Computed values

Measurements on TmCd (Pm-3m) find a volume of 24.21 Å³/atom (diffraction). OFR2 predicts that CsCl-type TmCd has a cell volume per atom of 24.1 Å³ per atom.

In experiments on K2Hg3Sn2S8 (Aea2), the volume is 27.20 Å³/atom (293 K, diffraction). BLYP gives alpha-K2Hg3Sn2S8 a cell volume per atom of 33.1 Å³ per atom.

DFT-r2SCAN predicts that cubic RbBH4 (F-43m) has a cell volume per atom of 13.9 Å³ per atom.

Experimentally, BaSnS2 (P21/c) has a volume of 28.57 Å³/atom (diffraction). HSE06+D3 gives monoclinic BaSnS2 (P21/c) a cell volume per atom of 27.4 Å³ per atom.

Experiment gives TlCl (Pm-3m) a volume of 29.68 Å³/atom (diffraction). BLYP gives B2 TlCl a cell volume per atom of 32.4 Å³ per atom.

Measurements on GdNi (Cmcm) find a volume of 20.62 Å³/atom (diffraction). MACE-MPA-0 (a learned potential that was trained on PBE), at its own relaxed structure and not DFT's gives orthorhombic GdNi (Cmcm) a cell volume per atom of 20.7 Å³ per atom.

As measured, MgGa2S4 (C2/c) has a volume of 20.81 Å³/atom (diffraction). DFT-PBE gives monoclinic MgGa2S4 (C2/c) a cell volume per atom of 21.8 Å³ per atom.

Experimentally, CdTeO3 (Pnma) has a volume of 14.95 Å³/atom (293 K, diffraction). DFT-HSE06 predicts that β-CdTeO3 (Pnma) has a cell volume per atom of 15.3 Å³ per atom.